r2SCAN+D3(BJ) gives Hf2ZrSe3Te3 (No. 156) a computed energy gap of 0.0 eV.
PBEsol predicts that CrFe2Si3 (chromium iron silicide) (No. 65) has a K_MCA (> 0 for an easy axis) of -0.447 MJ/m³, an orbital moment of the most magnetic element of 0.028 μ_B, an isotropic Poisson ratio (VRH) of 0.250, an isotropic aggregate V_P of 7.728 km/s, an aggregate shear-wave velocity V_S of 4.462 km/s and a θ_D^el of 623.7 K.
AK13 predicts that C10H12N2O8S2 (No. 2) has a computed direct band gap of 3.273 eV.
HSE06 predicts that In2Te (indium telluride) (No. 194) has a computed energy gap of 0.0 eV.
PBEsol gives Ta4Pd (Fmmm) a density of states N(E) averaged over approximately E_F ± 0.2 eV of 1.069 states/eV per atom.
PBEsol predicts that scheelite-type lanthanum arsenate (on the lattice of LaSbO4) has a computed energy gap of 3.6 eV.
r2SCAN predicts that intermetallic TaTiCo2 (No. 123) (-3% uniaxial strain along [001]) has an a of 4.411 Å, a unit-cell edge length c of 2.749 Å, a density of 10.76 g cm⁻³, a mean distance to the closest neighbouring atom of 2.599 Å, a distance from tantalum to the closest atom in its first coordination shell of 2.599 Å and a distance from Ta to its farthest first-shell neighbor of 3.119 Å.
PBEsol gives CdGa2Te4 (P-42m) a heat of formation of -0.3 eV atom⁻¹.
PBEsol predicts that Na2GeSSe2 (Cmc21) has a harmonic mean of the directional hole effective masses of 1.063 mₑ and a median energy of optical excitations of 5.471 eV.
SCAN predicts that rock-salt cesium fluoride (No. 225) has a mean atomic volume of 27 A^3/atom. In experiments on it, the volume is 27.11 Å³/atom (diffraction).
r2SCAN predicts that Al2Nb2C3 (C2/m) has a computed energy gap of 0.0 eV.
LDA gives C10H12P2O8S2 (No. 2) (remark: doubtful: it includes the strain energy of another functional's geometry) a heat of formation of -0.4 eV atom⁻¹.